DFT results

* orthorhombic NaGe3P3 (Pmc21): r²SCAN+D4 volume per atom 22.3 Å3/atom [experiment: volume = 22.51 Å³/atom (93 K, diffraction)]
* MoBr3 (Pmmn): r²SCAN formation energy -0.81 eV per atom [experiment: MoBr3 (phase not stated): formation enthalpy = -283.7 kJ/mol (298.15 K, equilibrium measurements)]
* monoclinic CuO (C2/c): MS2 calculated bandgap energy 0.81 eV
* Ag4V2O7 (Pbca): B3LYP (remark: it relaxed far from the starting structure) calculated bandgap energy 3.43 eV
* orthorhombic Cd2SnO4: HSE06+D3 lattice parameter a 5.536 Å, b 9.849 Å, cell length c 3.170 Å [experiment: a = 5.546, b = 9.888, c = 3.193 Å (diffraction, on the paper's own axes)]
* cubic Cd4As2Br3 (Pa-3): RPBE volume per atom 32.2 Å3/atom [experiment: volume = 27.95 Å³/atom (150 K, diffraction)]
* spinel MgCr2O4: LDA volume per atom 9.8 Å3/atom [experiment: volume = 10.32 Å³/atom (293 K, diffraction)]
* Na2Ti2As2O (I4/mmm): PBE+D3 volume per atom 17.3 Å3/atom
* Heusler Pd2TiSn (Fm-3m): MS2 net magnetic moment μ 0.00 Bohr magnetons per atom
* rutile GeO2 (P42/mnm): PBE0 bulk elastic modulus 255 GPa [experiment: bulk modulus = 258 GPa (rutile, K' fixed at 7)]
* CuAs2O4 (P42/mbc): revPBE (remark: it relaxed far from the starting structure; from a calculation that gave no moduli) elastic constant C11 1.1 GPa, elastic constant C12 0.3 GPa, elastic constant C13 0.3 GPa, elastic constant C33 89.6 GPa, elastic constant C44 0.2 GPa, elastic constant C66 1.0 GPa
* tetragonal CsPb2Br5, structure relaxed with r2SCAN+rVV10: G₀W₀@r²SCAN calculated smallest direct gap 5.09 eV
* FeB-type TiB: r²SCANh lattice parameter a 6.087 Å, b 3.039 Å, cell length c 4.549 Å [experiment: a = 6.12, b = 3.06, c = 4.56 Å (diffraction, on the paper's own axes)]
* body-centered cubic K: LDA elastic constant C33 5.0 GPa, elastic constant C44 3.2 GPa, elastic constant C66 3.2 GPa [experiment: C44 = 1.88 GPa (single crystal)]
* orthorhombic Ba2GdInTe5 (Cmc21), structure relaxed with r2SCAN+rVV10: PBEsol-1/2 calculated smallest direct gap 1.44 eV
* wurtzite CuH: vdW-DF3-opt2 volume per atom 8.0 Å3/atom [experiment: volume = 8.36 Å³/atom (diffraction)]
* layered LiVO2: r²SCAN+rVV10 (remark: in its own antiferromagnetic order) net magnetic moment μ 0.00 Bohr magnetons per atom
* chalcopyrite CdGeAs2 (I-42d): BEEF-vdW bulk elastic modulus 49 GPa [experiment: bulk modulus = 69.7 GPa]
* cementite (Fe3C): optB86b-vdW bulk elastic modulus 219 GPa [experiment: bulk modulus = 175 GPa (orthorhombic cementite, ferromagnetic, 300 K, high-pressure X-ray powder diffraction)]
* Ir: OFR2 lattice parameter a 3.834 Å [experiment: a = 3.839 Å (fcc, 293 K)]
* monoclinic MnPS3 (C2/m): GGA-PBEsol formation energy -0.38 eV per atom
* Nb2CAs MAX phase: r²SCAN+D4 formation energy -0.78 eV per atom
* cubic Cu3N (Pm-3m): SCAN lattice parameter a 3.774 Å [experiment: a = 3.82 Å (anti-ReO3)]
* cubic CsPbCl3: r²SCAN+rVV10 E_coh 3.37 eV per atom